First-principles data

PBE run on CoSbS(001) slab in P213, thickness t = 11.7 Å finished: IP = 4.7 eV
PBE run on orthorhombic PtSi(010) slab in Pnma, thickness t = 7.3 Å finished: E_vac − E_F = 4.9 eV [observed: PtSi (Pnma): work function = 4.97 eV]
PBEsol run on Mg3ZnS4(11-20) slab in R-3m, thickness t = 3.6 Å finished: IP = 6.3 eV
PBEsol run on In2Ga2AlP5(010) slab in Cm, thickness t = 4.0 Å finished: IP = 5.6 eV
PBE+D3(BJ) run on 4H-SnS2 in P63mc, two-dimensional crystal, 2-layer stack finished: theoretical band gap = 1.4 eV [observed: bulk SnS2 (4-layer polytype, P63mc): band gap = 2.22 eV (optical absorption)]
PBE run on cubic Cs2AgBiCl6, Si_Bi defect, 1 out of 4 (remark: doubtful) finished: total magnetization of the cell = 0.225 μ_B, maximum site-projected spin moment = 0.024 μ_B
RPBE run on gamma-TiCu in P4/nmm finished: atomic volume = 15 A^3/atom [observed: volume = 14.22 Å³/atom (diffraction)]
PBE+D3(BJ) run on HfSe2 in P63/mmc, sheet, 2 layers finished: cleaving energy = 0.4 J/m²
PBE run on wurtzite CdTe(10-10) slab, thickness t = 4.0 Å finished: surface energy per unit area = 0.2 J/m²
PBE run on Al3Ga2P3As2 in Cm finished: atomic volume = 22 A^3/atom
SevenNet-0 (machine-learned potential) run on AlB2-type MgB2(11-20) slab in P6/mmm, thickness t = 9.1 Å finished: surface energy per unit area = 2.2 J/m²
HSE06+D3(BJ) run on wurtzite ZnSe(10-10) slab, thickness t = 10.3 Å finished: theoretical min. direct gap = 2.846 eV [observed: bulk ZnSe (wurtzite, P63mc): band gap = 2.8 eV]